HfTi2SiO8 (space group P2/m), neutral Si-on-Ti antisite (Si_Ti), 48-site supercell by DFT-HSE06 -> theoretical widest DOS gap near the Fermi level EF 3.349 eV, theoretical electronic gap between occupied and empty levels 3.349 eV
In8TeS2Se5, 2D sheet by DFT (LDA) -> theoretical widest DOS gap near the Fermi level EF 1.344 eV, theoretical electronic gap between occupied and empty levels 1.344 eV
MnZn2O3 (space group Cc) by r2SCANh -> theoretical widest DOS gap near the Fermi level EF 1.415 eV, theoretical electronic gap between occupied and empty levels 1.415 eV, largest atomic spin magnetic moment 4.182 μ_B
glaserite-type K3YV2O8 by GW (G0W0@HSE06) -> theoretical widest DOS gap near the Fermi level EF 6.355 eV, theoretical electronic gap between occupied and empty levels 6.355 eV
Fr4TeO5 (space group I4), vanadium atom occupying a Te lattice site, 1 of 4 replaced by DFT-HSE06 (remark: doubtful: the cell's symmetry or starting geometry may have kept it from a lower structure) -> theoretical widest DOS gap near the Fermi level EF 1.350 eV, theoretical electronic gap between occupied and empty levels 1.350 eV, largest atomic spin magnetic moment 0.276 μ_B
CdZn3Se2Te2 (space group Pmm2) by DD-r2SCANH -> theoretical widest DOS gap near the Fermi level EF 1.958 eV, theoretical electronic gap between occupied and empty levels 1.958 eV
CdZn2SeTe2 (space group Cm), As substituting for Te (next to 2 Cd and 2 Zn), 1 in 12 by DFT-r2SCAN -> theoretical widest DOS gap near the Fermi level EF 1.101 eV, theoretical electronic gap between occupied and empty levels 0.000 eV
LiLa2AuO2Te2 (space group P-4m2) by PBEsol+D3(BJ) -> theoretical widest DOS gap near the Fermi level EF 1.230 eV, theoretical electronic gap between occupied and empty levels 1.230 eV
CsPb2Cl5 (space group Immm), neutral Cs vacancy (V_Cs), 32-site supercell by DFT-r2SCAN -> theoretical widest DOS gap near the Fermi level EF 3.812 eV, theoretical electronic gap between occupied and empty levels 0.000 eV; vs experiment: undoped CsPb2Cl5 (tetragonal layered, I4/mcm): optical gap 4.27 eV (optical absorption)
SrZnB2O5 (space group C2), neutral H interstitial (H_i), 27-site supercell by DFT-PBEsol -> theoretical widest DOS gap near the Fermi level EF 2.737 eV, theoretical electronic gap between occupied and empty levels 0.000 eV
Sc3In3Ga2N8 (space group C2/m), neutral In vacancy (V_In) (site 1 of 2), 48-site supercell by HISS -> theoretical widest DOS gap near the Fermi level EF 1.441 eV, theoretical electronic gap between occupied and empty levels 0.000 eV, net spin magnetic moment per cell 3 μ_B, largest atomic spin magnetic moment 0.674 μ_B
HfZr3S6Se2 (space group P2/m) by r2SCAN+D3(BJ) -> theoretical widest DOS gap near the Fermi level EF 0.829 eV, theoretical electronic gap between occupied and empty levels 0.829 eV
Rb3TaS2Se2 (space group Fmm2) by DFT-PBEsol -> theoretical widest DOS gap near the Fermi level EF 2.354 eV, theoretical electronic gap between occupied and empty levels 2.354 eV
ZnTe, S atom occupying a Te lattice site (S_Te), 1 of 16 replaced by DFT-PBEsol -> theoretical widest DOS gap near the Fermi level EF 1.178 eV, theoretical electronic gap between occupied and empty levels 1.178 eV; vs experiment: undoped ZnTe (sphalerite, F-43m): band gap 2.25 eV (at Γ)
RbFeS2 (space group C2/m), Cl substituting for S (2-fold site), 1 in 20 by DFT-HSE06 (remark: doubtful) -> theoretical widest DOS gap near the Fermi level EF 1.669 eV, theoretical electronic gap between occupied and empty levels 1.669 eV
two-layer pseudowollastonite (CaSiO3), Ga atom occupying a Si lattice site (Ga_Si) (site 1 of 2), 1 of 6 replaced by HISS -> theoretical widest DOS gap near the Fermi level EF 5.733 eV, theoretical electronic gap between occupied and empty levels 0.358 eV, net spin magnetic moment per cell 1 μ_B, largest atomic spin magnetic moment 0.400 μ_B
Li3ClI2 (space group Imm2), neutral I vacancy (V_I), 30-site supercell by AM05 -> theoretical widest DOS gap near the Fermi level EF 2.742 eV, theoretical electronic gap between occupied and empty levels 0.940 eV
Sc2In2GaN5 (space group R-3m), neutral In-on-Sc antisite (In_Sc), 30-site supercell by DFT-HSE06 -> theoretical widest DOS gap near the Fermi level EF 2.772 eV, theoretical electronic gap between occupied and empty levels 2.772 eV
CdSe (space group R3m), neutral Se vacancy (V_Se) (site 1 of 3), 24-site supercell by r2SCAN-L -> theoretical widest DOS gap near the Fermi level EF 1.441 eV, theoretical electronic gap between occupied and empty levels 1.441 eV; vs experiment: undoped CdSe (P63mc): band gap 1.8 eV (0 K)
Cs3Cd3SCl5Br3 (space group Cm), intermediate defect pair by DFT-HSE06 -> theoretical widest DOS gap near the Fermi level EF 1.706 eV, theoretical electronic gap between occupied and empty levels 1.706 eV, net spin magnetic moment per cell 2 μ_B, largest atomic spin magnetic moment 0.713 μ_B, E_int of the pair (< 0 for attraction) -0.010 eV
Y2VO5 (space group C2/c), Nb atom occupying a vanadium lattice site (Nb_V), 1 of 4 replaced by DFT-PBEsol -> theoretical widest DOS gap near the Fermi level EF 3.040 eV, theoretical electronic gap between occupied and empty levels 0.000 eV
Pb2CdSeTe2 (space group P-3m1), neutral Te vacancy, 24-atom cell by M05-2X (remark: doubtful) -> theoretical widest DOS gap near the Fermi level EF 2.040 eV, theoretical electronic gap between occupied and empty levels 2.040 eV
CdGa5Al5O16 (space group Cm), neutral O vacancy (V_O) (site 1 of 12), 27-site supercell by DFT-HSE06 -> theoretical widest DOS gap near the Fermi level EF 2.706 eV, theoretical electronic gap between occupied and empty levels 2.706 eV
Tl2Cr2PbO8 (space group R-3m), neutral Cr-on-Tl antisite (Cr_Tl), 26-site supercell by DFT-HSE06 -> theoretical widest DOS gap near the Fermi level EF 0.998 eV, theoretical electronic gap between occupied and empty levels 0.998 eV, net spin magnetic moment per cell 5 μ_B, largest atomic spin magnetic moment 2.323 μ_B